Simulation summary

According to PBE, PbCu₂O₂ (#15) has a volume of 15.7 Å³ per atom. In the lab, it shows a volume of 15.08 Å³/atom (diffraction).
At the SevenNet-l3i5 (machine-learned potential) level, Al₂GaIn₂P₅ (#160) (+3.6% axial strain in the [11̄00] direction) shows a volume of 23.3 Å³ per atom.